Computed values

PbSn3O4 (P4mm), sheet, 3 layers | PET-OMAD-S+D3(BJ) (machine-learned potential) | cleavage energy Ecl: 0.87 J m-2
tetragonal HfZrN₂(110) slab (#123), t_film = 11.3 Å | PBE | work function Φ: 2.29 eV
Hg2GeO4 (Fddd), sheet, 2 layers | LDA | IP: 6.96 eV
rhombohedral Pb₂SeTe(11-20) slab (#166), t_film = 8.9 Å | HSE06 | calculated minimum vertical band gap: 1.452 eV [experiment: bulk PbSe0.5Te0.5 (alloy, Fm-3m): band gap 0.3 eV (300 K, optical gap)]
monoclinic Zr₂GeSiO₈ (#6) | PBE | enthalpy of formation: -2.65 eV per atom
cubic tin disulfide(001) slab (#227), t_film = 7.8 Å | PBE | EA: 4.88 eV [experiment: SnS2 (2H polytype, hexagonal layered, P-3m1): electron affinity 4.16 eV (single crystal, (001) face, 300 K, IPES and XPS secondary electron cut-off)]
monoclinic La₂YLuO₆ (#8) | MACE-MPA-0 (machine-learned potential) | average volume per atom: 15.1 Å^3/atom
K2NiF4-type Sr₂CrO₄ | PBEsol | average volume per atom: 12.7 Å^3/atom [experiment: Sr2CrO4 (Pna21): volume 14.80 Å³/atom (diffraction)]
RuNiSi2 (P4/mmm), (110) surface, 4.1 Å film | r2SCAN (remark: doubtful: it includes the strain energy of another functional's geometry) | specific surface energy: 1.17 J m-2
rhombohedral MgCdZn₃S₅(11-20) slab (#160), t_film = 7.8 Å | PBEsol | IP: 6.15 eV
β-hafnium nitride chloride, free-standing 2D crystal, thickness of 2 layers | PBE+D3(BJ) | mean nearest-neighbour (NN) spacing: 2.316 Å | thickness between the outermost atoms: 15.42 Å | average layer-to-layer distance: 9.200 Å
FeSi-type RuSi (P213), Ni substituting for Ru, 1 in 16 | r2SCAN | calculated energy separation between the highest filled and lowest empty states: 0.000 eV
monoclinic Au₂P₃ (#12), carbon on the phosphorus site (CP) (3-fold site), 1/18 substitution | BLYP (remark: doubtful: it includes the strain energy of another functional's geometry) | energy of substitution: 1.79 eV
SrFe2As2 (I4/mmm), (101) surface, 3.8 Å film | PBE | magnetization M: 0.80 μB/atom
tetragonal GeSiO₄(001) slab (#113), t_film = 16.7 Å | HSE06 | calculated VBM–CBM gap: 2.76 eV
orthorhombic zinc germanium nitride(100) slab, t_film = 10.9 Å | PBEsol | specific surface energy: 1.76 J m-2